DFT (LDA) gives AuGe2 (Fm-3m) an average volume per atom of 20 Å^3/atom.

CHGNet 0.3.0 (machine-learned potential) predicts that CsScMoWO$_8$ (P3m1) has an average volume per atom of 21 Å^3/atom.

DFT-PBEsol predicts that Hg$_5$S$_3$SeTe (R3m) (-4.5% isotropic strain within the (0001) plane) has an average volume per atom of 27 Å^3/atom.

PBE+U gives Sr$_2$HfSnO$_6$ (P4/m) an electron effective mass of 0.46 m_0.

DFT-PBEsol gives NbMoN$_2$ (P$\bar{6}$m2) an average volume per atom of 10 Å^3/atom.

GW (G0W0 from PBE) predicts that Ge4SSe3 (Pm) (+1% uniaxial strain along [001]) has a calculated band-gap energy of 1.0 eV. Experimentally, GeS0.25Se0.75 (alloy, Pnma) has a band gap of 1.27 eV (nanostructure, diffuse reflectance).

SevenNet-l3i5 (machine-learned potential) gives BaSrZrPbO$_6$ (F$\bar{4}$3m) a lowest zone-center optical phonon frequency (negative if imaginary) of -148.0 cm⁻¹.

SCAN predicts that MoOS (F-43m) has a magnetization M of 0.7 μ_B/atom.

DFT (LDA) predicts that MgZnCu (Imma) (uniaxial [100] strain of +1.2%) has a DOS near E$_F$ (about ±0.2 eV) of 0.231 states/eV per atom.

DFT (LDA) predicts that NaLi$_2$F$_3$ (P2/m) has an electron effective mass of 0.73 m_0.

DFT-r2SCAN gives Ag$_2$CuIn (P3m1) (strained +4.5% in shear between [11$\bar{2}$0] and [0001]) a DOS near E$_F$ (about ±0.2 eV) of 0.269 states/eV per atom, a Fermi-surface average of v$_F$ of 10.68 10⁵ m/s, a strain energy per atom of 3.227 meV atom⁻¹ and a stress in shear of 1.340 GPa.

CHGNet 0.3.0 (machine-learned potential) gives HfZrTi2Se8 (Pmm2) (+2% biaxial strain in the (001) plane) an average volume per atom of 25 Å^3/atom.